{"formula": "IrS6Sn2Tl", "sg": "C2/m, No. 12", "xc": "r2SCAN+rVV10", "cell volume per atom [Å³/atom]": 26}
{"formula": "D019 Ir3W", "xc": "DFT (PBE)", "cell volume per atom [Å³/atom]": 15, "experiment": "volume 14.35 Å³/atom (diffraction)"}
{"formula": "AuCsF6", "sg": "R-3, No. 148", "xc": "r2SCAN+rVV10", "theoretical density [g/cm³]": 5.48, "energy relative to the most stable decomposition products [meV atom⁻¹]": -154, "crystal binding energy relative to isolated atoms [eV/atom]": 2.99}
{"formula": "B2Ca3F4O4", "sg": "C2, No. 5", "xc": "r2SCAN meta-GGA", "magnetic moment per atom [μB per atom]": 0.0}
{"formula": "ordered Ba0.4Sr0.6O", "sg": "I4/mmm, No. 139", "xc": "AFQMC on cohesion (with the RPA's size correction)", "AFQMC cohesive energy [eV/atom]": 5.14, "relative correlation contribution to the cohesive energy [%]": 38}
{"formula": "AsCoHO5Sr", "sg": "P2_12_12_1, No. 19", "xc": "r2SCAN+U", "magnetic moment per atom [μB per atom]": 0.0}
{"formula": "CoFe4GaO8", "sg": "R3m, No. 160", "xc": "r2SCAN+U", "maximum on-site magnetic moment [μB]": 3.95, "μ_0M_s [T]": 1.24, "min(E_non-FM) − E_FM [meV per magnetic atom]": -62}
{"formula": "Br2InTl", "sg": "Amm2, No. 38", "xc": "HSE06 hybrid DFT", "calculated min. direct gap [eV]": 2.13}
{"formula": "CrHSSe", "sg": "Imma, No. 74", "xc": "DFT (PBE)", "maximum on-site magnetic moment [μB]": 2.64, "μ_0M_s [T]": 0.00, "min(E_non-FM) − E_FM [meV per magnetic atom]": -2}
{"formula": "MnNi2Se3", "sg": "P-6m2, No. 187", "xc": "r2SCAN+rVV10", "maximum on-site magnetic moment [μB]": 4.23, "μ_0M_s [T]": 0.00, "min(E_non-FM) − E_FM [meV per magnetic atom]": -67}
{"formula": "LiCuBe4", "sg": "P63mc", "xc": "r2SCAN meta-GGA", "shear modulus G [GPa]": 113.6, "modulus of elasticity in tension [GPa]": 249}
{"formula": "CoNiO5SrY", "sg": "P4mm, No. 99", "xc": "r2SCAN meta-GGA", "cell volume per atom [Å³/atom]": 12}
{"formula": "La2LiO6Ta", "sg": "P2_1/c, No. 14", "xc": "DFT (PBE)", "cell volume per atom [Å³/atom]": 13}
{"formula": "Ge4Ir4U3", "sg": "Immm, No. 71", "xc": "r2SCAN meta-GGA", "E_form [eV/atom]": -0.6}
{"formula": "Ca4Cl6O", "sg": "R3, No. 146", "xc": "DFT (PBE)", "magnetic moment per atom [μB per atom]": 0.0}
{"formula": "AuBa3", "sg": "P6_322, No. 182", "xc": "r2SCAN meta-GGA", "cell volume per atom [Å³/atom]": 54}
{"formula": "Eu(OH)Cl·2H2O", "sg": "P2_1, No. 4", "xc": "r2SCAN+rVV10", "E_form [eV/atom]": -1.5}
{"formula": "ErN2Y", "sg": "R-3m, No. 166", "xc": "HSE06 hybrid DFT", "remark": "4f levels left out", "calculated min. direct gap [eV]": 1.43}
{"formula": "BaLaAgFeO5", "sg": "Pmmm", "xc": "r2SCAN+U", "maximum on-site magnetic moment [μB]": 3.66, "μ_0M_s [T]": 0.00, "min(E_non-FM) − E_FM [meV per magnetic atom]": -68}
{"formula": "NiO2", "sg": "Pnnm, No. 58", "xc": "r2SCAN meta-GGA", "cell volume per atom [Å³/atom]": 9}
{"formula": "Li7N8Sc2U2", "sg": "I4/mmm, No. 139", "xc": "r2SCAN meta-GGA", "theoretical density [g/cm³]": 4.70, "energy relative to the most stable decomposition products [meV atom⁻¹]": 171, "crystal binding energy relative to isolated atoms [eV/atom]": 4.74, "D(E_F) [per eV per atom]": 0.23}
{"formula": "AgCeF6Rb2", "sg": "P2_1/c, No. 14", "xc": "r2SCAN+U", "remark": "the magnetic order is undecided", "maximum on-site magnetic moment [μB]": 0.93, "μ_0M_s [T]": 0.06, "min(E_non-FM) − E_FM [meV per magnetic atom]": 0.0}
{"formula": "BaCo4O12Ra3", "sg": "P-6m2, No. 187", "xc": "r2SCAN+U", "remark": "the crystal is unstable", "ΔE for O2 release [eV per molecule]": 2.49}
{"formula": "Fe3O10P2Zn", "sg": "P2_1/m, No. 11", "xc": "r2SCAN+U", "maximum on-site magnetic moment [μB]": 3.92, "μ_0M_s [T]": 0.00, "min(E_non-FM) − E_FM [meV per magnetic atom]": -76}
{"formula": "C2F", "sg": "P-3m1, No. 164", "xc": "r2SCAN+rVV10", "calculated min. direct gap [eV]": 4.32}
{"formula": "CsF6V", "sg": "F-43m, No. 216", "xc": "r2SCAN+rVV10", "E_form [eV/atom]": -3.1}
{"formula": "Co3SiTa2", "sg": "P6_3/mmc, No. 194", "xc": "r2SCAN meta-GGA", "maximum on-site magnetic moment [μB]": 0.08, "μ_0M_s [T]": 0.06, "modulus of the electron spin polarization P(E_F) [%]": 12, "min(E_non-FM) − E_FM [meV per magnetic atom]": 0.0}
{"formula": "UZrTa2N4", "sg": "P-3m1", "xc": "r2SCAN meta-GGA", "magnetic moment per atom [μB per atom]": 0.3}
{"formula": "V4Cr2C3H3", "sg": "C2/m, No. 12", "case": "spin-restricted", "xc": "r2SCAN meta-GGA", "shear modulus G [GPa]": 171, "modulus of elasticity in tension [GPa]": 426}
{"formula": "LuInF6", "sg": "Imma", "xc": "r2SCAN meta-GGA", "magnetic moment per atom [μB per atom]": 0.0}
{"formula": "Cs4Li2P4Ru", "sg": "P-42m, No. 111", "xc": "r2SCAN linear response", "linear-response magnon bandwidth W [meV]": 61, "linear-response Curie–Weiss temperature Θ_CW [K]": -185, "spin-wave speed c from linear-response exchange parameters [km s⁻¹]": 41.2}
{"formula": "Be4Pt4Y", "sg": "P4/nmm, No. 129", "xc": "r2SCAN meta-GGA", "E_form [eV/atom]": -0.9}